DFT results

crystal	symmetry	case	method	average volume per atom [Å³ per atom]	expt.
C₆CoCs₂N₆Na	Fm3̄m, #225	-	HSE06	20.6	-
tellurite (O₂Te)	-	-0.8% axial strain in the [001] direction	HSE06+D3	15.6	unstrained O2Te (Pbca): volume 15.36 Å³/atom (diffraction)
MnCoPd2Ni2	P2/m	-0.75% uniaxial strain along [010]	PET-OMat-S (machine-learned potential)	12.8	-
As₂Cs₃In₃	R3̄m, #166	-	PBEsol	33.4	-
AlCo₄Ru₃	Cm, #8	-	PBEsol	11.8	-
Mg2ZrSnO6	R3	-	rigid-ion Morse (force field)	11.5	-
CoPt	Pnma, #62	-	MS-B86bl	13.2	CoPt (P4/mmm): volume 13.34 Å³/atom (diffraction)
AuCd₂GaSe₄	I4̄2m, #121	-	PET-MAD-S 1.6 (machine-learned potential)	26.6	-
Cl₆Hf₂Na	P3̄1m, #162	-	PBEsol	23.9	-
Cu5Ge	C2/m	-	vdW-DF2	14.1	-
Sc5HfMn4	P4/mmm	-	r2SCAN+rVV10	20.0	-
B2 LaSb	-	-	PET-MAD-S 1.6 (machine-learned potential)	31.8	LaSb (Fm-3m): volume 34.35 Å³/atom (diffraction)
Hg₅S₂Te₄Zn	P3m1, #156	-	Stillinger-Weber (force field)	29.7	-
MgNZr₂	Cmcm, #63	-	r2SCAN	17.5	-
AgIn₂NaS₄	I4̄2m, #121	-	PBEsol	24.9	-
BaNb₃O₈	C2/m, #12	-	PET-OMat-S (machine-learned potential)	18.5	-
Al₆MoNb	P4/mmm, #123	-1.5% axial strain in the [001] direction	SevenNet-0 (machine-learned potential)	15.5	-
InS₂Se₂Ta₂	Cc, #9	Cc ordering, 71% unlike pairs	PET-OMat-S (machine-learned potential)	24.5	-
Al₂CuHf₂Ni₃	P3m1, #156	pressure: 6 GPa	r2SCAN	13.9	-
GeO₁₂Se₄Ti	P1̄, #2	-	MACE-MPA-0 (machine-learned potential)	15.6	-
rock-salt GaN	-	+0.75% isotropic strain within the (110) plane	PET-OMat-S (machine-learned potential)	9.9	unstrained GaN (P63mc): volume 11.52 Å³/atom (diffraction)
AlInSc₄Si₄	P4/m, #83	-	r2SCAN	18.0	-
AgLiO₄Sr₂	P4/mmm, #123	-	r2SCAN	13.9	-
Pd3Al	I4/mmm	-	r2SCAN	14.6	-